Calculated properties

CsAuBrCl2 in I4/mmm
functional: r2SCAN+rVV10
net magnetic moment μ: 0.00 μB/atom

NbNi4 in I4/m
functional: PBE
D_calc: 8.97 g cm⁻³
energy above the convex hull of competing phases: 36 meV/atom
crystal binding energy relative to isolated atoms: 5.42 eV per atom
electronic density of states at the Fermi level N(E_F): 1.24 per eV per atom

Li2SiN2 in Ibam
functional: r2SCAN
calculated bandgap: 4.34 eV

CsTaO3 in P4/nmm
functional: r2SCAN
net magnetic moment μ: 0.00 μB/atom

PdPS in P213
functional: r2SCAN
solar absorption efficiency of a flat surface: 50 %
−Re(ε)/Im(ε) at a wavelength of 633 nm: 0.00
R at 633 nm: 38 %

Li6BaPd in Cm
functional: r2SCAN
calculated bandgap: 0.00 eV

LiInO2 in I41/amd
functional: r2SCAN
electron DOS mass: 0.303 m_0
smallest principal value of the conduction-band effective mass tensor: 0.298 m_0
electron effective mass in the heaviest direction: 0.312 m_0
energy of the next band above the CBM at the same k-point, relative to the CBM: 3.59 eV
hole density-of-states effective mass: 5.306 m_0
hole effective mass in the lightest direction: 0.889 m_0

YCoGe2 in Cmcm, element: Co
functional: r2SCAN, with a core hole
mean Co 2p3/2 core-level binding energy from core-hole calculations: 777.83 eV
largest Co 2p3/2 core-level shift between any two sites: 0.00 eV

MgHf2N3 in P-3m1
functional: r2SCAN+rVV10
photon-energy span of the optically clear window above the lowest-lying plasmon mode: 0.00 eV
hyperbolic window width ΔE: 0.91 eV
CIELAB chroma: 21
CIELAB lightness: 59
a*: 16
CIE 1976 colour parameter b*: 14

Hf3CBi in Cmcm
functional: r2SCAN, for the best-conducting or the mean polarisation
lowest plasmon energy for the electric field along the most conductive direction or averaged over directions: 18.50 eV

KSbS2 in C2/c, temperature: 300, bands: hse06, carriers: holes, doping: 19
functional: derived from HSE06 and from r2SCAN's bands fitted to HSE06's (with spin-orbit coupling)
calculated band gap in the presence of spin-orbit coupling: 2.22 eV
observed: band gap = 1.67 eV (polycrystal, 300 K, database entry flagged as not calculated)

Li2Hf(CN2)3 in R-3c
functional: HSE06
calculated smallest direct gap: 3.86 eV

TiReTc2 in Fm-3m
functional: PBEsol
logarithmic average phonon frequency ω_log with spin-orbit coupling: 18.0 meV
λ_L (clean limit, with SOC): 56 nm
clean-limit coherence length with SOC: 36 nm
spread of SC gap Δ(k) over the FS (w/ SOC): 50 %
electron–phonon coupling constant times mean square phonon energy, including spin–orbit coupling: 340 meV²

Lu3Ru2Ge3 in Cmcm
functional: r2SCAN
net magnetic moment μ: 0.00 μB/atom

SrGa2AsH2 in Cm
functional: a fit to the RPA's screening (on r2SCAN's bands)
inverse screening length: 1.16 Å⁻¹

Na2Li4Br3Cl3 in P4mm
functional: r2SCAN
D_calc: 2.79 g cm⁻³
energy above the convex hull of competing phases: 32 meV/atom
crystal binding energy relative to isolated atoms: 3.26 eV per atom

Rb3Ag3As2 in R-3m
functional: r2SCAN+rVV10
energy above the convex hull of competing phases: -40 meV/atom

AgAuBr2Cl2 in C2/c
functional: vdW-DF-cx
calculated bandgap: 0.59 eV

Ba2Bi2O2Se3 in C2/m
functional: r2SCAN
remark: without LO-TO splitting
highest optical phonon frequency at Γ: 545 1/cm

WSb2O6 in Fmm2
functional: r2SCAN+D4
D_calc: 6.94 g cm⁻³
energy above the convex hull of competing phases: 16 meV/atom
observed: WSb2O6 (tungstibite, P21212): density = 6.9 g/cm³ (single crystal)

ZnIn2Se4 in I-4
functional: r2SCAN
effective hole mass m_h* along the direction of largest mass: 0.78 m_0
VB1–VB2 splitting at the VBM: 0.00 eV
minimum CB to CB+1 separation ΔE_min around the CBM: 1.29 eV
smallest separation ΔE_min to the next band for near-edge hole states: 0.00 eV

h-BaTiO3, spin polarization neglected
functional: r2SCAN+rVV10
formation energy from the elements: -3.48 eV per atom
observed: BaTiO3 (P4mm): formation enthalpy = -3.4405 eV/atom (298 K)

KNaBaH4 in I4mm
functional: the Bethe-Salpeter equation (on r2SCAN's bands)
BSE-calculated electron–hole binding energy of the lowest-lying spin-singlet exciton: 0.786 eV
energy of the lowest singlet exciton relative to the lowest triplet: 393.9 meV

PbZnTe2 in P3m1
functional: r2SCAN+rVV10
min. optical phonon freq. (Γ point): 38 1/cm
maximum phonon frequency ω_max at Γ (with NAC): 191 1/cm
mean wavenumber of the polar vibrational modes: 62 1/cm